Computed values

With PBEsol, we obtain for the FePtNi(11-20) surface in P3m1, trigonal (slab thickness = 5.3 Å) a surface energy of 2.34 J/m2.
Calculations on the (100) surface of Pd2GeSi in P21 (4.9 Å film) with PBEsol yield a surface energy of 0.76 J/m2.
With MACE-MPA-0 (machine-learned potential), we obtain for the CoMn(110) surface in Pm-3m, cubic (slab thickness = 9.9 Å) a surface energy of 2.10 J/m2.
With LDA, we obtain for the bcc indium metal(001) surface (slab thickness = 7.4 Å) (remark: doubtful) a work function of 4.27 eV. Measurements on In (I4/mmm) find a work function of 4 eV.
Calculations on Co3Ga in P6_3/mmc, hexagonal with PBEsol yield a density of states within about 0.4 eV of the Fermi level of 1.352 states/eV per atom, a spin polarisation near the Fermi level of -65.96 % and a largest spin moment on one atom of 1.279 μB.
Calculations on NiPt in P-6m2, hexagonal with r2SCAN yield a net magnetic moment of 0.57 μB/atom. Experimentally, NiPt (disordered, Fm-3m) has a saturation moment per atom of 0.25 μB (disordered, vibrating sample magnetometer).
With SevenNet-l3i5 (machine-learned potential), we obtain for ordered Sc0.4In0.2Al0.1Ga0.3N in Cm, monoclinic a shear modulus (Hill average) of 80.73 GPa, a Young's modulus (Hill average) of 212.9 GPa, a highest zone-centre vibration of the computed cell of 666.2 cm⁻¹, an energy of mixing from Sc2InAl2N5 and Sc2InGa2N5 in the R-3m structure of 2.663 meV/atom, a Poisson's ratio (Hill average) of 0.319 and a longitudinal speed of sound in a polycrystal of 7.168 km/s.
With PBEsol, we obtain for the (11-20) surface of R8 Ge in R-3 (11.1 Å film, hydrogen-capped) a distance between the film's outermost nuclei other than H of 9.751 Å and a shortest distance between two atoms other than H of 2.429 Å.
With PBEsol, we obtain for the orthorhombic zirconium ruthenium phosphide(010) surface (slab thickness = 7.7 Å) a density of states within about 0.2 eV of the Fermi level of 0.710 states/eV per atom.
Calculations on the rutile-type vanadium difluoride(001) surface (slab thickness = 8.1 Å) with PW91 (remark: doubtful: it includes the strain energy of another functional's geometry) yield a surface energy of 1.00 J/m2.
Calculations on Sc substituting for Hf in D023 HfAl3 in I4/mmm (1 in 10) with r2SCAN+SOC (remark: doubtful: it includes the strain energy of another functional's geometry) yield a substitution energy of -0.11 eV.
Calculations on the LuYO3(11-20) surface in P3m1, trigonal (slab thickness = 5.4 Å) with HSE06@PBE yield an ionization energy of 5.34 eV.
With PBEsol, we obtain for the (11-20) surface of CrFeSeTe in P3m1 (3.9 Å film) a work function of 4.38 eV.
With r2SCAN, we obtain for a thin (001)-oriented layer of manganese ditelluride (~8 Å thick, outermost Mn replaced by Sn) a net magnetic moment of 0.32 μB/atom.
With PBEsol, we obtain for a thin (110)-oriented layer of VFe (~10 Å thick, outermost V replaced by Co) (remark: doubtful) a net magnetic moment of 0.99 μB/atom.
With MACE-MPA-0 (machine-learned potential), we obtain for Tl3VSe3S in R3m a shear modulus (Hill average) of 9.24 GPa, a Young's modulus (Hill average) of 24.53 GPa, a highest zone-centre vibration of the computed cell of 435.1 cm⁻¹, an energy of mixing from Tl3VSe4 and Tl3VS4 in the I-43m structure of -3.344 meV/atom, a Poisson's ratio (Hill average) of 0.327 and a longitudinal speed of sound in a polycrystal of 2.324 km/s.
With PBEsol, we obtain for a neutral O interstitial in Hf2ReIr in Fm-3m (32-atom cell) a density of states within about 0.4 eV of the Fermi level of 0.253 states/eV per atom.
Calculations on the HfNi2Sb(10-10) surface in P6_3/mmc, hexagonal (slab thickness = 10.8 Å) with r2SCAN yield a mean distance to the nearest neighbour of 2.483 Å, a distance between the film's outermost nuclei of 9.273 Å and a shortest distance between two atoms of 2.333 Å.
With PBE, we obtain for Hg2ZnTe3 in Imm2 (remark: without LO-TO splitting) a highest zone-center phonon frequency of 163 cm-1.
Calculations on Zr4Co7Ge6 in Im-3m, cubic with rev-vdW-DF2 yield a density of states within about 0.4 eV of the Fermi level of 0.549 states/eV per atom.
With r2SCAN, we obtain for CsCl-type YIr (remark: doubtful) a density of states within about 0.2 eV of the Fermi level of 0.212 states/eV per atom and a mean Fermi velocity of 2.303 10⁵ m/s.
Calculations on Sn substituting for In in ScInAl2N4 in I-4 (under -1% of biaxial strain in the (001) plane, 1 in 4) with PBEsol yield a substitution energy of 1.31 eV.
With r2SCAN, we obtain for Ge_Si in Li2Si in R-3m, rhombohedral (1 of 8 replaced) a density of states within about 0.4 eV of the Fermi level of 0.181 states/eV per atom.
With PBE, we obtain for triiron silicide in Pm-3m, cubic a density of states within about 0.2 eV of the Fermi level of 0.738 states/eV per atom, a mean Fermi velocity of 2.425 10⁵ m/s, a spin polarisation near the Fermi level of -62.03 % and a largest spin moment on one atom of 2.113 μB. Experiment gives Fe3Si (Fm-3m) an ordered moment of 1.2 μB (for Fe).